Calculated properties

[PBEsol] NbInC2 (P63mc), ε_biax = -1.2% in the (11-20) plane: calculated smallest direct gap = 0.905 eV
[GW (G₀W₀@PBEsol)] Mg2TiHfO6 (R3): calculated smallest direct gap = 6.133 eV
[PBEsol] Sn2Ge3SiN8 (Cm), under uniaxial strain of +1.2% in the [001] direction: calculated smallest direct gap = 1.052 eV
[HSE06@PBE] ordered W0.5Mo0.5O3 (Pm): calculated smallest direct gap = 3.903 eV
[PBEsol] Ba2AlNbO6 (P4/mmm): calculated smallest direct gap = 0.805 eV
[PBE] CdB2HfO6 (R-3), +0.8% biaxial strain in the (0001) plane: calculated smallest direct gap = 4.502 eV
[GW (G₀W₀@PBE)] ordered MoSe0.5Te1.5 (P3m1), under uniaxial strain of +1% in the [0001] direction: calculated smallest direct gap = 1.045 eV
[PBE0@PBE] Al2GaInN4 (Pm): calculated smallest direct gap = 3.386 eV
[PBE] AlInO3 (P63/mmc), (0001) biaxial strain, ε_∥ = +1.5%, ε_⊥ = 0: calculated smallest direct gap = 2.477 eV
[HSE06] orthorhombic SnS (Pnma): calculated smallest direct gap = 1.566 eV [experiment: smallest direct gap = 1.28 eV (orthorhombic puckered-layer (Pmcn), 300 K, polarized reflection/transmission)]
[HSE06@PBE] wurtzite GaAs (P63mc), under uniaxial strain of -1.6% in the [1-100] direction: calculated smallest direct gap = 1.077 eV [experiment: unstrained GaAs (F-43m): band gap = 1.42 eV (300 K, bulk)]
[HSE06@PBE] AgInSeS (I212121), +1% biaxial strain in the (010) plane: calculated smallest direct gap = 1.040 eV
[HSEsol] GaAuCl4 (C2/m): calculated smallest direct gap = 2.620 eV
[HSE06] SnGe3Si2N8 (Pm): calculated smallest direct gap = 3.455 eV
[PBE] TiAl2SrO6 (P4/mmm), using the SrAl2HfO6 cell parameters: calculated smallest direct gap = 0.785 eV
[PBE0@PBE] SrZrO3 (Imma): calculated smallest direct gap = 6.287 eV
[PBE+D4] rock salt RbF (Fm-3m), (110) biaxial strain, ε_∥ = -3%, ε_⊥ = 0: calculated smallest direct gap = 5.797 eV [experiment: unstrained RbF (cubic NaCl, Fm-3m): band gap = 10.0 eV]
[LDA] Cs2O (R-3m), under uniaxial strain of +1.5% in the [1-100] direction: calculated smallest direct gap = 0.875 eV [experiment: unstrained Cs2O (R-3m): smallest direct gap = 2.2 eV (powder, 4.2 K, optical absorption)]
[PBE] cubic PbZrO3 (Pm-3m), started as Pmmm: calculated smallest direct gap = 2.460 eV
[PBEsol] CaCl2, freestanding sheet: calculated smallest direct gap = 5.965 eV
[GW (G₀W₀@PBE)] tetragonal rutile SnO2: calculated smallest direct gap = 1.962 eV [experiment: band gap = 3.8 eV (rutile, powder, UV-vis-NIR diffuse reflectance)]
[LDA (VWN)] MoWS2Se2, freestanding sheet, isotropic in-plane strain of +2.25%: calculated smallest direct gap = 1.402 eV
[HSE06@PBE] alpha-Zr2N2S, (11-20) biaxial strain, ε_∥ = +2.4%, ε_⊥ = 0: calculated smallest direct gap = 2.778 eV
[PBE] TiSrO3 (P4mm): calculated smallest direct gap = 2.342 eV [experiment: TiSrO3 (cubic perovskite, Pm-3m): smallest direct gap = 3.77 eV (single crystal, 300 K, spectroscopic ellipsometry)]
[PBE+D4] c-BN: calculated smallest direct gap = 8.848 eV [experiment: BN (hexagonal layered, P63/mmc): smallest direct gap = 6.36 eV (film, 300 K, photocurrent excitation spectroscopy)]
[B3PW91] 2H-WTe2: calculated smallest direct gap = 1.948 eV
[HSE06@PBE] SnZrBa2O6 (P4/mmm), ε_biax = -0.5% in the (001) plane: calculated smallest direct gap = 4.333 eV [experiment: unstrained BaZr0.5Sn0.5O3 (alloy, Pm-3m): band gap = 4.2 eV (UV-vis diffuse reflectance at room temperature)]
[PBEsol] InSc2N3 (I4/mmm): calculated smallest direct gap = 0.478 eV
[r2SCAN] AlY3N4 (P3m1), using the In3AlN4 cell parameters: calculated smallest direct gap = 3.155 eV
[HSE06@PBE] ordered Hf0.5Zr0.5O2 (P-4m2): calculated smallest direct gap = 6.404 eV
[TPSS] ordered Mg0.5Zn0.5O (Cm), under uniaxial strain of -1.2% in the [010] direction: calculated smallest direct gap = 1.856 eV [experiment: Mg0.5Zn0.5O (alloy, P63mc): band gap = 4.5 eV (film)]
[LDA] ordered CdS0.5Se0.5 (P63mc): calculated smallest direct gap = 0.488 eV